Simulation summary

* Ba1 O6 Sr1 Ti2 in R3m, (0001)-plane biaxial strain: +2%, cell clamped out of plane: GW (G0W0 from PBE) theoretical band gap 3.85 eV [measured: Ba0.5Sr0.5TiO3 (alloy, Pm-3m): optical gap = 3.96 eV (film)]
* Br6 Ga1 K2 Tl1 in Fm-3m: PBEsol theoretical band gap 1.10 eV
* N2 V1 Zr1 in P-3m1: HSE06 theoretical band gap 0.00 eV
* AgGaS2 in Amm2: PBEsol theoretical band gap 0.00 eV [measured: AgGaS2 (chalcopyrite, I-42d): band gap = 2.64 eV (298 K, direct)]
* ordered Ge₀.₅Si₀.₅O₂ in Cmmm: HSE06 theoretical band gap 4.75 eV
* C2 Ta1 Zr1 in P4/mmm: r2SCAN theoretical band gap 0.00 eV
* SnGeBi4S8 in C2/m: HSE06@PBE theoretical band gap 0.99 eV
* Hf1 Li8 O6 in R-3: HSE06@PBE theoretical band gap 7.33 eV
* N1 Zr1 in P6₃/mmc, -2% [1-100] uniaxial strain: PBEsol theoretical band gap 0.00 eV [measured: unstrained N1 Zr1 (Fm-3m): band gap = 0 eV (a metal, no gap)]
* HgCdS2 in P3m1: HSE06 theoretical band gap 1.11 eV
* Ga in Cmce, +1% [010] uniaxial strain: PBE theoretical band gap 0.00 eV [measured: unstrained Ga (Cmce): band gap = 0 eV (a metal, no gap)]
* wurtzite GaN in P63mc: PBE0@PBE theoretical band gap 3.85 eV [measured: band gap = 3.4 eV (2H)]
* Ge2 Ir3 Mo3 Si1 in P-6, fixed Mo₃Co₃Ge₂Si cell: PBEsol theoretical band gap 0.00 eV
* CuAu-I Ga₀.₅Al₀.₅As, -1.5% [100] uniaxial strain: PBE+D3(BJ) theoretical band gap 1.02 eV
* Hf1 Mo1 N2 O2 in C2/m: HSE06 theoretical band gap 1.70 eV
* H1 La1 O1 in Fddd: HSE06 theoretical band gap 3.25 eV